Computed values

## monoclinic Ag2HgGeTeS3 in Cm
DFT-HSE06 results
theoretical band gap: 0.8 eV

## orthorhombic SrH2Cl4 in Fdd2
DFT-r2SCAN results
theoretical band gap: 6.2 eV

## rhombohedral P2Te3 in R-3m
r2SCAN+D4 results
theoretical band gap: 0.0 eV

## MgMnTi2O6 in R3
r2SCAN+U results
theoretical band gap: 2.6 eV

## CuAlBr4 in P-42c
DFT-HSE06 results
theoretical band gap: 4.0 eV
expt.: optical gap = 4.39 eV (powder, diffuse reflectance onset)

## rhombohedral YZnPO in R-3m
DFT-HSE06 results
theoretical band gap: 2.1 eV

## monoclinic RbPd3O6 in C2/m
DFT-HSE06 results
theoretical band gap: 1.9 eV

## Ag3(SO4)F in P-43m
DFT-HSE06 results
theoretical band gap: 2.6 eV

## BeAl2O4 in Pnma
GW (G0W0@r2SCAN) results
theoretical band gap: 10.0 eV
expt.: band gap = 9.0 eV (single crystal, 300 K, estimate from VUV reflection and luminescence excitation spectra)

## orthorhombic BaAg2Te2 in Pnma
DFT-HSE06 results
theoretical band gap: 1.4 eV

## trigonal ZrSnSe4 in P-3m1
DFT-HSE06 results
theoretical band gap: 1.1 eV

## tetragonal Ag2MgSnSe4 in P-42m
DFT-r2SCAN results
theoretical band gap: 0.4 eV

## Mg4HgS5 in R3m
r2SCANh results
theoretical band gap: 2.3 eV

## rhombohedral ZnGa10O16 in R3m
DFT-HSE06 results
theoretical band gap: 4.0 eV

## MgGa2SiN4 in I-42m
DFT-HSE06 results
theoretical band gap: 4.2 eV

## Zn2ScSbO6 in R3
r2SCANh results
theoretical band gap: 4.0 eV